Computed values

## La5AsS4 (I4/mmm)
r²SCAN+rVV10 results
net spin moment: 0.00 μB per atom

## CaP (calcium monophosphide) (Fm$\bar{3}$m)
r2SCAN results
remark: the magnetic order is undecided
net spin moment: 0.00 μB per atom

## Li$_{13}$Mg$_3$Pd$_5$Ge$_5$Te$_3$ (0001) (R3m)
r²SCAN+rVV10 results
surface energy σ: 0.38 J/m^2

## Na$_2$PdH$_4$ (I4/mmm), carriers: electrons
PBEsol, with HSE06's band energies results
μ$_e$ (best axis, full e–ph matrix elements): 56 cm²/Vs
ab-plane electron mobility μ$_e$ for tetragonal, trigonal or hexagonal symmetry: 36 cm²/Vs
μ$_e$ ∥ c in a uniaxial crystal: 56 cm²/Vs
weighted electron mobility μ(m*$_{DOS}$/m$_e$)^(3/2): 20 cm²/Vs
electron transport relaxation time τ$_e$: 12 fs
magnitude of the Seebeck coefficient at an electron concentration of 10¹⁸ cm⁻³ in that model: 430 uV/K

## Zr$_4$MoGe$_3$ (2$\bar{1}$$\bar{1}$2) (P$\bar{3}$1m)
r2SCAN results
WF: 3.75 eV

## CaSn$_4$Te$_5$ (310) (I4/m)
r²SCAN+rVV10 results
ionization potential: 4.34 eV

## SiO$_2$ (silica) (C2), (001) surface
r2SCAN results
ionization potential: 8.51 eV
experiment: SiO2 (amorphous): ionisation energy = 9.4 eV

## MgO (magnesium oxide) (F$\bar{4}$3m)
r²SCAN, at 300 K with vibrations results
mean atomic volume at T = 300 K (r²SCAN, lattice vibrations included): 12.02 A^3/atom
experiment: MgO (Fm-3m): volume = 9.35 Å³/atom (300 K, diffraction)